DFT results

Crystal; Space group; Case; Method; Result; expt.
FeCoAl2; I41/amd; Ni substituting for Fe, 25% Ni; LDA; "density of states within about 0.4 eV of the Fermi level 0.702 states/eV per atom; net spin moment of the cell 0.000 μB; largest spin moment on one atom 0.000 μB"; -
In3GaPSb3; R3m; Si on the P site, substitution level 1/4; mBEEF; density of states within about 0.4 eV of the Fermi level 0.158 states/eV per atom; -
TaS2 (tantalum disulphide); -; Br on the S site in a sheet, substitution level 1/24; HISS; density of states within about 0.4 eV of the Fermi level 0.171 states/eV per atom; -
Hf2CuZn6; P-3m1; neutral Zn-on-Hf antisite, 27-atom cell; PBEsol; density of states within about 0.4 eV of the Fermi level 0.524 states/eV per atom; -
Nb2W3Mo2; R-3m; neutral W-on-Mo antisite, 28-atom cell; r²SCAN; density of states within about 0.4 eV of the Fermi level 0.441 states/eV per atom; -
α′-Ag3In; Pm-3m; Cu on the In site, substitution level 1/8; r²SCAN; density of states within about 0.4 eV of the Fermi level 0.285 states/eV per atom; -
ZrTe; P-6m2; Sc substituting for Zr, 1 in 18; rMS-RPBEl; density of states within about 0.4 eV of the Fermi level 0.324 states/eV per atom; -
La2Ni4GeP3; Cmm2; -; LDA; density of states within about 0.4 eV of the Fermi level 0.529 states/eV per atom; -
TiS (titanium monosulphide); P-6m2; Br on the S site, substitution level 1/18; HISS; density of states within about 0.4 eV of the Fermi level 0.159 states/eV per atom; -
intermetallic YScPd; P31m; neutral Pd-site vacancy (9-fold site), 27-site supercell; PBEsol; density of states within about 0.4 eV of the Fermi level 1.164 states/eV per atom; -
Ti4C3S; P6_3/mmc; F on the C site (site 2 of 2), F doping level: 5.56%; r2SCAN+rVV10; density of states within about 0.4 eV of the Fermi level 0.331 states/eV per atom; -
CuO (copper monoxide); P4_2/mmc; -; vdW-DF3-opt1; density of states within about 0.4 eV of the Fermi level 0.570 states/eV per atom; -
La3Cu8Zn; P3m1; neutral La vacancy (next to 12 Cu, 1 La and 3 Zn), 36-atom cell; r²SCAN; density of states within about 0.4 eV of the Fermi level 0.529 states/eV per atom; -
nickel silver antimonide (Ni3Ag6Sb2); C2/m; -; PBEsol; density of states within about 0.4 eV of the Fermi level 0.537 states/eV per atom; -
intermetallic LaY5Bi6; C2/m; -; optB88-vdW; density of states within about 0.4 eV of the Fermi level 0.167 states/eV per atom; -
TaMo2; I4/mmm; neutral Ta vacancy, 27-atom cell; TPSS; density of states within about 0.4 eV of the Fermi level 0.668 states/eV per atom; -
Zr2Ir2NiCuAl2; P-4m2; -; HSE06; density of states within about 0.4 eV of the Fermi level 0.502 states/eV per atom; -
NpB2C; R-3m; -; r²SCAN; "density of states within about 0.4 eV of the Fermi level 0.530 states/eV per atom; spin polarisation near the Fermi level 58.12 %; largest spin moment on one atom 3.352 μB"; ordered moment = 1.05 μB (for Np, 4 K, 237Np Mössbauer spectroscopy)
intermetallic Y3Mg2Ga; C2/m; -; LDA; density of states within about 0.4 eV of the Fermi level 0.870 states/eV per atom; -
Ba2Ir2BSn2; C2/m; Ru on the Ir site, substitution level 1/8; HSE06; density of states within about 0.4 eV of the Fermi level 0.284 states/eV per atom; -
intermetallic MnFePtNi; Imm2; -; r²SCAN; "density of states within about 0.4 eV of the Fermi level 0.970 states/eV per atom; largest spin moment on one atom 3.556 μB"; -
SrVNiAs2; I-4m2; -; r²SCAN; "density of states within about 0.4 eV of the Fermi level 0.484 states/eV per atom; spin polarisation near the Fermi level 40.25 %; largest spin moment on one atom 1.547 μB"; -
Ru6CoCuAl8; P4/mmm; -; r²SCAN; density of states within about 0.4 eV of the Fermi level 0.550 states/eV per atom; -
B1 hafnium(IV) carbide; -; Cr on the Hf site, substitution level 1/16; mBEEF; "density of states within about 0.4 eV of the Fermi level 0.188 states/eV per atom; spin polarisation near the Fermi level 33.68 %; largest spin moment on one atom 2.551 μB"; -